First-principles data

We ran HSE06@PBE on ordered Hf0.5Zr0.5O2 in P-4m2 (ε_biax = -0.75% in the (001) plane) and found that its computed energy gap is 6.3 eV.
When Li2H2OTe in Pm is calculated with PBEsol, the computed energy gap is 0.3 eV.
When Sr2SbNbO6 in Pmm2 is calculated with LAK, the computed energy gap is 0.9 eV.
When Y2TaNbO8 in C2 (+1.5% uniaxial strain along [001]) is calculated with HSE06, the computed energy gap is 5.2 eV.
We ran PBE on MoNbCN in P3m1 (ε_biax = +2.4% in the (0001) plane) and found that its computed energy gap is 0.0 eV.
We ran optB88-vdW on ZnBeO2 in P3m1 and found that its computed energy gap is 2.3 eV.
We ran PBEsol on ordered Ge0.25Si0.75O2 in C2 and found that its computed energy gap is 4.9 eV.
We ran GFN1-xTB (tight binding) on ordered Si1.5Ge0.5C in P3m1 (at a pressure of 8 GPa) (remark: doubtful: it relaxed to a cell whose proportions differ from the given one's by over 8%) and found that its computed energy gap is 0.0 eV.
We ran PBE on Ti2N2O in Cmc21 and found that its computed energy gap is 2.2 eV.
When Pd2BaSb2 in P4/mmm (at the lattice parameters of BaPd2As2) is calculated with LDA, the computed energy gap is 0.0 eV.
We ran HSE06 on ordered MoS1.5Se0.5 in Pmn2_1 and found that its computed energy gap is 1.3 eV. Experiment gives MoS1.5Se0.5 (alloy, P63/mmc) an optical gap of 1.79 eV (1 layer, photoluminescence).
We ran PBE on tetragonal tungsten trioxide in P4/ncc (ε_biax = -3% in the (100) plane) and found that its computed energy gap is 1.0 eV. Measurements on unstrained WO3 (P21/c) find a band gap of 2.7 eV.
When fluorite calcium fluoride (+2% biaxial strain in (001), no Poisson relaxation) is calculated with HSE06@PBE, the computed energy gap is 8.9 eV. Experiment gives unstrained CaF2 (fluorite, Fm-3m) a band gap of 12.0 eV.
When ordered Cd0.5Zn0.5O in P3m1 (at a pressure of 5 GPa) is calculated with HSE06, the computed energy gap is 1.5 eV.
We ran GLLB-SC on Be2CaAs2 in P-3m1 (+2% strain along the [0001] axis, no transverse cell relaxation) and found that its computed energy gap is 1.5 eV.
When BiSnSbTe4 in I-4m2 is calculated with LDA, the computed energy gap is 0.0 eV.
We ran LDA on 2H-SnS2 in P-3m1 and found that its computed energy gap is 1.0 eV. Experiment gives it a band gap of 2.31 eV.
When ordered W0.5Mo0.5O3 in Amm2 (ε_biax = +1% in the (001) plane) is calculated with revPBE, the computed energy gap is 1.3 eV.
We ran PBEsol on manganese ferrite in F-43m (at the lattice parameters of MnAl2O4) and found that its computed energy gap is 0.0 eV. When MnFe2O4 (Fd-3m) is measured, the optical gap is 1.5 eV (nanostructure, 6 nm, diffuse reflectance).
We ran MS2 on Al2InN3 in Cm (ε_biax = +2% in the (010) plane) and found that its computed energy gap is 1.5 eV.
When t-selenium (ε_biax = -1.2% in the (0001) plane) is calculated with optB88-vdW, the computed energy gap is 0.4 eV. In the lab, unstrained Se (P3121) shows a band gap of 1.8 eV (0 K).
We ran rev-vdW-DF2 on WAs in I4_1md and found that its computed energy gap is 0.0 eV.
We ran rVV10 on Sn2FeNi5 in Amm2 (at a pressure of 15 GPa) and found that its computed energy gap is 0.0 eV.
We ran PBE0@PBE on CdNa2Se2O6 in R-3m and found that its computed energy gap is 6.0 eV.